A sheet of Ge2SSe (Pmc21) (1 layer) was studied in HSE06@PBE, where its ionisation energy equals 4.87 eV. Experimentally, Ge2SSe (alloy, Pnma) has an ionisation energy of 5.6 eV (XPS).
Within PBE, Pb2 Se2 Sn1 Te1(010) surface (Imm2) (9.3 Å thick film) (remark: doubtful: it includes the strain energy of another functional's geometry) is found to have a surface energy σ of 0.16 J/m2.
Within LDA, C2 Ta1 V1(101̄0) surface (R3̄m) (3.5 Å thick film) is found to have a density of states within about 0.2 eV of the Fermi energy of 0.588 states/eV per atom.
A neutral Ga_{Te} center in Ga2 S2 Te1 (I4₁md) (30-site supercell) was studied in PBE, where its net spin magnetisation per cell equals 1.002 μ_B and its largest atomic spin magnetic moment equals 0.239 μ_B.
Within PBE, a neutral Va_{Al} center (site 4 of 4) in Al4 C5 Hf1 Zr1 (R3m) (33-site supercell) (remark: doubtful) is found to have a density of states within about 0.4 eV of the Fermi energy of 0.290 states/eV per atom.
The (110) surface of Ni3Cd2Sn2 (C2/m) (7.7 Å film) was studied in PBE, where its surface energy σ equals 1.01 J/m2.
Within LDA, a 2D form of Bi2 Mn1 Se2 Te2 (R3̄m) (1 ML) is found to have an ionisation energy of 4.90 eV.
L12 Fe₃Ni (Pm3̄m) was studied in r²SCAN (remark: doubtful), where its alloy formation energy referenced to the Fm3̄m phases of nickel and iron equals -544.9 meV/atom.
Within rev-vdW-DF2, the (110) surface of Hf3CN2 (I4/mmm) (4.6 Å film) (remark: doubtful: it includes the strain energy of another functional's geometry) is found to have a surface energy σ of 2.11 J/m2.
Within r²SCAN, Al2 As1 Ga2 In2 Sb5 (Pm) is found to have a heat of formation of -0.25 eV atom⁻¹.
Cr1 N4 Ti3 (C2/m) was studied in optB88-vdW, where its magnetic moment equals 0.14 μB per atom.
Within SCAN, a neutral Va_{Pd} center in delafossite PdCrO₂ (28-atom simulation cell, with respect to the elemental phases) (remark: not the ground state; doubtful: it includes the strain energy of another functional's geometry) is found to have a defect formation energy of 1.85 eV.
Within PET-OMAD-S (machine-learned potential), Al1 As3 In3 P1 (Pm) is found to have a bulk modulus B0 of 60 GPa.
Br1 I2 K3 (P3̄m1) was studied in PBE, where its heat of formation equals -1.67 eV atom⁻¹.
Within PBEsol, the (001) surface of rutile-type CaBr2 (P42/mnm) (6.6 Å film) is found to have an electron affinity of 1.58 eV.
A neutral Liᵢ center in rutile titanium dioxide (P4₂/mnm) (24-atom cell, O-rich growth conditions) was studied in LAK (remark: doubtful: it includes the strain energy of another functional's geometry), where its defect formation energy equals -0.76 eV.
Within r2SCAN+rVV10, a Mg_{Sc} center in Al1 Ga1 In1 O6 Sc1 (R3) (1 in every 4 substituted) is found to have a substitution energy E_sub of 4.96 eV.
Within MACE-MPA-0 (machine-learned potential), gallium nitride (GaN) is found to have a V/N of 11.7 Å³/atom. As measured, GaN (P63mc) has a volume of 11.52 Å³/atom (diffraction).
Within PBEsol, Au1 Pt1 (P4/mmm) (remark: doubtful) is found to have a density of states within about 0.4 eV of the Fermi energy of 0.806 states/eV per atom.
The (11-20) surface of CaMgSi (P-6m2) (11.4 Å film) was studied in PBEsol, where its mean nearest-neighbour (NN) spacing equals 2.793 angstrom, its slab thickness d between the centres of the outermost atoms equals 9.872 angstrom and its minimum distance between any two atoms equals 2.587 angstrom.
Within PBE, an Al_{Si} center (3-fold site) in Ni7 Si4 (P6̄m2) (25% Al-doped) is found to have a lattice constant a of 3.894 angstrom, a c-axis lattice parameter of 9.890 angstrom, a mean dopant–neighbour distance over the 3 closest atoms of 2.248 angstrom and a lattice volume change on a per-atom basis of 2.083 %.
Within PBEsol, cupric oxide (CuO) (P4₂/mmc) is found to have a density of states within about 0.2 eV of the Fermi energy of 0.534 states/eV per atom and a mean magnitude of the group velocity on the Fermi surface of 3.098 10⁵ m/s.
Within LDA, a sheet of MoSeTe (Pnma) (1 layer) (remark: doubtful) is found to have a density of states within about 0.2 eV of the Fermi energy of 0.187 states/eV per atom.
A S_{Se} center in Ge2 Se1 Sn1 Te2 (P3m1) (1 in every 4 substituted) was studied in PW91 (remark: doubtful: it includes the strain energy of another functional's geometry), where its substitution energy E_sub equals 0.09 eV.
Within HSE06@PBE, a neutral In-on-Ga antisite (site 4 of 4) in InGa2N3 (P3m1) (36-atom cell) is found to have a calculated widest band gap in the vicinity of the Fermi level of 1.573 eV and a calculated occupied-unoccupied gap of 1.573 eV.
Within PBEsol, S substituting for As in Al4P2AsSb (Pmm2) (1 in 4) is found to have a lattice constant a of 3.993 angstrom, a length of lattice vector b of 7.991 angstrom, a c-axis lattice parameter of 5.708 angstrom, a mean dopant–neighbour distance over the 4 closest atoms of 2.445 angstrom and a lattice volume change on a per-atom basis of -1.201 %.
Within r2SCAN+D3(BJ), a P_{S} center (next to 3 Mo) in Mo1 S4 Ti1 (P6̄m2) (1 in every 16 substituted) is found to have a lattice constant a of 3.259 angstrom, a c-axis lattice parameter of 11.96 angstrom, a mean dopant–neighbour distance over the 3 closest atoms of 2.412 angstrom and a lattice volume change on a per-atom basis of -0.572 %.
Within PBE, the (11-20) surface of CdHgTe2 (R3m) (9.4 Å film) is found to have an electron affinity of 4.24 eV.
Within vdW-DF2, a Bi_{S} center in Nb1 S1 Te1 (P6̄m2) (1 in every 8 substituted) (remark: doubtful: it includes the strain energy of another functional's geometry) is found to have a substitution energy E_sub of 2.30 eV.
Within PW91+SOC, a sheet of MoW3Se2Te6 (remark: doubtful: it includes the strain energy of another functional's geometry) is found to have a heat of formation of -0.17 eV atom⁻¹.
Within PBEsol, a neutral Ni_{Si} center (next to 2 Ir, 2 Ni and 6 Si) in Ir2 Ni1 Si6 (C2/m) (36-site supercell) is found to have a mean outward displacement of first-shell atoms from the defect site of -0.013 angstrom and a largest displacement of a host atom of 0.101 angstrom.
Within PBE+D3(BJ), As2 Ga1 In1(112̄0) surface (P3m1) (4.2 Å thick film) is found to have a calculated E_gap of 1.78 eV. In the lab, Ga0.5In0.5As (alloy, F-43m) shows a band gap of 0.72 eV (polycrystal, 300 K, direct, n = 5e16 to 2.5e18 cm-3, photoconductivity).